HSE06 run on LaTaNbIr2 in I-4m2 finished: calculated band-gap energy = 0.00 eV
EAM (force field) run on γ-TiCu in P4/nmm, +1.2% biaxial strain in the (100) plane finished: E_strain = 0.615 meV/atom, average in-plane stress (tensile positive) = 0.614 GPa
PBEsol+U run on NiO in R-3m finished: largest single-site spin moment (m_max) = 1.728 Bohr magnetons [experimental value: ordered moment 1.8 μB (NaCl type, rhombohedrally distorted, for Ni)]
r2SCAN run on Mg5STe4 in I-4m2 finished: lowest ω_opt(Γ) (< 0 if imaginary) = 42.34 cm⁻¹, average κL at 300 K = 8.770 W m-1 K-1, κL (⊥ c, 300 K) = 10.09 W m-1 K-1, mean phonon thermal conductivity κph at 300 K, excluding phonon-isotope scattering = 9.162 W m-1 K-1
PBEsol run on ZrAg₅ in P4/mmm finished: ρ0λ within the basal plane = 9.918 10⁻¹⁶ Ω m², ρλ figure of merit for c-axis transport = 15.52 10⁻¹⁶ Ω m², Poisson's ratio (Voigt–Reuss–Hill average) = 0.365, polycrystalline longitudinal elastic wave velocity vl = 4.026 km s⁻¹, polycrystalline transverse sound velocity = 1.855 km s⁻¹, elastic Debye temperature θD = 240.0 K
GFN1-xTB (tight binding) run on Al₆P₂As₃Sb in Pmm2 (remark: without LO-TO splitting) finished: highest-frequency Γ mode without LO–TO splitting = 431 cm⁻¹
LDA run on Cu₂ZnSnSe₄ (CZTSe) in I4̄2m finished: volume per atom = 22.0 Å3/atom [experimental value: volume 22.93 Å³/atom (diffraction)]
Stillinger-Weber (force field) run on Hg₂STe in P3m1 finished: lowest ω_opt(Γ) (< 0 if imaginary) = 28.99 cm⁻¹
r2SCAN0 run on Ca3V2O8 in C2/m finished: volume per atom = 12.7 Å3/atom
rev-vdW-DF2 run on BSeF in P3m1 finished: volume per atom = 15.9 Å3/atom
r2SCAN run on K₂NaAgF₆ in Fm3̄m, on the lattice of K2NaCuF6 (remark: doubtful: the cells may be in different spin or electronic states, so their differences needn't come from the stated change; without LO-TO splitting) finished: highest-frequency Γ mode without LO–TO splitting = 573 cm⁻¹
PET-MAD-S 1.6+D3(BJ) (machine-learned potential) run on CdZn₃Se₂Te₂ in Cm, +1.2% biaxial strain in the (001) plane (remark: without LO-TO splitting) finished: highest-frequency Γ mode without LO–TO splitting = 208 cm⁻¹